DFT results

formula  symmetry  case  method  remark  result  observed
scandium manganese cobalt silicide Sc$_{4}$MnCo$_{6}$Si  P-3m1, #164  (10-12) surface plane  r2SCAN+rVV10  -  surface energy 2.16 J m⁻²  -
berlinite (AlPO$_{4}$)  P3$_{1}$21, #152  (01-12) surface plane  r²SCAN  -  surface energy 0.97 J m⁻²  -
manganese arsenide Mn$_{7}$As$_{3}$  P6$_{3}$mc, #186  -  r2SCAN+rVV10  -  calculated density 6.35 g/cm3; energy relative to the most stable decomposition products 102 meV/atom; cohesive energy E$_{c}$ 3.58 eV per atom; Fermi-level density of states 0.52 per eV per atom  -
lanthanum terbium titanium oxide La$_{2}$TbTiO$_{6}$  Cmc2$_{1}$, #36  -  r2SCAN+U  4f moments left out; the magnetic order is undecided  magnetization M 0.10 μB per atom  -
indium selenide InSe  C2/m, #12  -  r2SCAN+rVV10  -  ΔH$_{f}$ -0.63 eV per atom  InSe (R3m): formation enthalpy = -118 kJ/mol (at 298 K)
hafnium chromium nickel arsenide Hf$_{4}$CrNi$_{3}$As$_{4}$  Pm, #6  -  r²SCAN  -  cell volume per atom 15.3 Å3/atom  -
Ag4P3  P-1  -  r2SCAN+rVV10  -  calculated density 6.80 g/cm3; energy relative to the most stable decomposition products 45 meV/atom; cohesive energy E$_{c}$ 3.31 eV per atom; Fermi-level density of states 0.13 per eV per atom  -
lithium strontium chromium selenide Li$_{2}$SrCr$_{2}$Se$_{5}$  P6$_{3}$/mmc, #194  -  r²SCAN  the magnetic order is undecided  maximum atomic magnetic moment μ$_{max}$ 3.16 μ_B; μ_0M_s 0.33 T; modulus of the electron spin polarization P(E$_{F}$) 48 %; E(lowest non-FM order) − E(FM) 0.0 meV per magnetic atom  -
Cs$_{2}$V$_{2}$As$_{2}$S  Cmmm, #65  -  r2SCAN+rVV10  -  cell volume per atom 26.9 Å3/atom  -
Al2Au2FeLi  No. 164  -  r²SCAN  -  modulus of rigidity 34 GPa; elastic modulus 91 GPa  -
Mn$_{13}$Pd$_{7}$Zn intermetallic  C2, #5  -  r²SCAN  -  calculated density 8.19 g/cm3; energy relative to the most stable decomposition products 22 meV/atom; cohesive energy E$_{c}$ 3.80 eV per atom; Fermi-level density of states 0.49 per eV per atom  -
tin tungsten oxide SnWO$_{5}$  P4/nmm, #129  -  r2SCAN+rVV10  -  calculated density 6.67 g/cm3; energy relative to the most stable decomposition products 206 meV/atom; cohesive energy E$_{c}$ 5.69 eV per atom  -
bismuth protactinium oxide BiPaO$_{4}$  I4$_{1}$/amd, #141  (111) surface plane  r²SCAN  -  surface energy 0.72 J m⁻²  -
yttrium iron carbide YFeC$_{2}$  Amm2, #38  double counting: fixed, bands: pbesol, kelvin: 600  PBEsol+DMFT at 600 K with a fixed double counting, paramagnetic  -  DMFT spectral gap in the paramagnetic state 0.0 eV; ratio of the DMFT effective mass to the band mass 1.61; Sommerfeld coefficient γ per formula unit from DMFT 13.4 mJ/(mol K²); maximum single-axis long-lived local moment of the paramagnetic phase from DMFT 0.61 μ_B; highest DMFT-calculated instantaneous local moment along the quantization axis 1.85 μ_B  -
half-Heusler VCoSb  -  -  r²SCAN  -  maximum atomic magnetic moment μ$_{max}$ 1.56 μ_B; μ_0M_s 0.24 T; modulus of the electron spin polarization P(E$_{F}$) 100 %  saturation moment per atom = 0.06 μB (C1_b half-Heusler)
Ba3Mo4N8  Cm  no spin  r²SCAN  -  cell volume per atom 20.9 Å3/atom  -